Computed values

We ran PBE0 on neutral v$_{Te}$ (next to 1 Mg, 2 Pb and 3 Sn) in monoclinic magnesium lead tin telluride MgPbSn$_2$Te$_4$ (space group P2/m, #10) (32-atom cell) and found that its calculated largest energy gap near the Fermi level is 0.600 eV and its calculated HOMO-LUMO gap is 0.600 eV.

Experimentally, undoped GaN (cubic, F-43m) has a band gap of 3.23 eV (300 K). When Cr$_{Ga}$ in zinc-blende GaN (space group F-43m, #216) (3.7% Cr) is calculated with HSE06 hybrid DFT (remark: doubtful: the cells may be in different spin or electronic states, so their differences needn't come from the stated change), the calculated largest energy gap near the Fermi level is 1.522 eV.

We ran HSEsol on Lu$_{Cd}$ in stannite-type CdCu$_2$GeTe$_4$ (1 in 4) and found that its calculated largest energy gap near the Fermi level is 0.344 eV and its calculated HOMO-LUMO gap is 0.000 eV.

When a neutral Te-on-Sb antisite in Na2AcSbTe4 (space group P2/m) (32-atom cell) is calculated with BLYP, the calculated largest energy gap near the Fermi level is 0.620 eV and the calculated HOMO-LUMO gap is 0.000 eV.

When Rb2BaO2 (space group C2/m) is calculated with HSE06 hybrid DFT, the calculated largest energy gap near the Fermi level is 0.806 eV and the calculated HOMO-LUMO gap is 0.806 eV.

We ran HSE06 hybrid DFT on Eu$_{K}$ in tetragonal potassium niobium oxide KNbO$_3$ (space group P4mm, #99) (25% Eu) and found that its calculated largest energy gap near the Fermi level is 2.375 eV and its calculated HOMO-LUMO gap is 0.000 eV.

We ran HSE06+D3(BJ) on neutral v$_{O}$ (site 1 of 4) in monoclinic IO$_2$ (space group P2$_1$/c, #14) (24-atom cell) and found that its calculated largest energy gap near the Fermi level is 2.488 eV and its calculated HOMO-LUMO gap is 2.488 eV.

We ran RS-DDH on Na substituting for Sr in Sr3Al3Ge2SbO14 (space group P321) (1 in 6) (remark: doubtful: differences from other cells or methods may come from unequal k-meshes, smearings or other settings) and found that its calculated largest energy gap near the Fermi level is 5.007 eV and its calculated HOMO-LUMO gap is 1.513 eV.

When Te$_{Se}$ (site 4 of 4) in monoclinic Ge$_3$Se$_8$Sn (space group C2, #5) (1 in 24) is calculated with CAM-B3LYP, the calculated largest energy gap near the Fermi level is 4.928 eV and the calculated HOMO-LUMO gap is 4.928 eV.

We ran optB86b-vdW on Sn$_{Bi}$ (site 3 of 4) in triclinic magnesium bismuth oxide MgBi$_4$O$_8$ (space group P1, #1) (1 in 8) and found that its calculated largest energy gap near the Fermi level is 1.398 eV and its calculated HOMO-LUMO gap is 0.000 eV.

When elpasolite Cl$_6$Cs$_2$NaSb is calculated with DFT-LDA, the calculated largest energy gap near the Fermi level is 2.900 eV and the calculated HOMO-LUMO gap is 2.900 eV.

When Al$_{Ga}$ (site 1 of 2) in monoclinic B$_3$Ga$_2$N$_5$ (space group Cm, #8) (1 in 6) is calculated with GW (G0W0 from PBE), the calculated largest energy gap near the Fermi level is 4.084 eV and the calculated HOMO-LUMO gap is 4.084 eV.

When MgCd2Zn3S6 (space group Cm) is calculated with DFT-LDA, the calculated largest energy gap near the Fermi level is 1.516 eV and the calculated HOMO-LUMO gap is 1.516 eV.

When orthorhombic rubidium potassium fluoride Rb$_4$KF$_5$ (space group Immm, #71) is calculated with r²SCAN+D3(BJ)-ATM, the calculated largest energy gap near the Fermi level is 6.440 eV and the calculated HOMO-LUMO gap is 6.440 eV.

When orthorhombic cadmium zinc selenide Cd$_3$ZnSe$_4$ (space group Pmm2, #25) is calculated with M11, the calculated largest energy gap near the Fermi level is 6.176 eV and the calculated HOMO-LUMO gap is 6.176 eV.

We ran vdW-DF on In$_{Ge}$ in monoclinic GeO$_5$SnSr (space group C2/c, #15) (1 in 4) and found that its calculated largest energy gap near the Fermi level is 2.110 eV and its calculated HOMO-LUMO gap is 0.146 eV.

When Ag$_{Mg}$ in sodalite-type Mg$_4$N$_{12}$P$_6$S (12.5% Ag) is calculated with HSE06 hybrid DFT, the calculated largest energy gap near the Fermi level is 5.309 eV, the calculated HOMO-LUMO gap is 0.000 eV, the total magnetization of the cell is 1 μB and the max. atomic spin moment m$_s$ is 0.276 μB.

When rhombohedral SSb$_4$SeTe$_4$ (space group R3m, #160) is calculated with HSE06+D3(BJ), the calculated largest energy gap near the Fermi level is 0.242 eV and the calculated HOMO-LUMO gap is 0.242 eV.

When undoped ZnTe (F-43m) is measured, the band gap is 2.26 eV. When Se$_{Te}$ in hexagonal zinc telluride ZnTe (space group P6$_4$22, #181) (1 in 12) is calculated with LAK, the calculated largest energy gap near the Fermi level is 1.227 eV and the calculated HOMO-LUMO gap is 1.227 eV.

When neutral v$_{Cl}$ (site 1 of 2) in rhombohedral potassium sodium yttrium chloride KNa$_2$YCl$_6$ (space group R3, #146) (30-atom cell) is calculated with sX-LDA, the calculated largest energy gap near the Fermi level is 4.500 eV, the calculated HOMO-LUMO gap is 0.774 eV, the total magnetization of the cell is 1 μB and the max. atomic spin moment m$_s$ is 0.231 μB.

We ran TASK on Mo$_{Sn}$ in kesterite-type Cu$_2$S$_4$SnZn (1 in 5) and found that its calculated largest energy gap near the Fermi level is 0.996 eV and its calculated HOMO-LUMO gap is 0.996 eV.

When neutral Se$_{Te}$ (next to 4 Zn) in monoclinic BeSeTe$_3$Zn$_3$ (space group Cm, #8) (32-atom cell) is calculated with HSE06 hybrid DFT, the calculated largest energy gap near the Fermi level is 1.891 eV and the calculated HOMO-LUMO gap is 1.891 eV.

Experiment gives NbO4Sc (P2/c) a band gap of 4.8 eV (monoclinic wolframite-type, powder, UV-vis diffuse reflectance). We ran M06-2X on monoclinic wolframite NbO$_4$Sc and found that its calculated largest energy gap near the Fermi level is 8.585 eV and its calculated HOMO-LUMO gap is 8.585 eV.

We ran HSE06 hybrid DFT on tetragonal cesium indium chloride Cs$_2$InCl$_5$ (space group P4/mmm, #123) and found that its calculated largest energy gap near the Fermi level is 4.291 eV and its calculated HOMO-LUMO gap is 4.291 eV.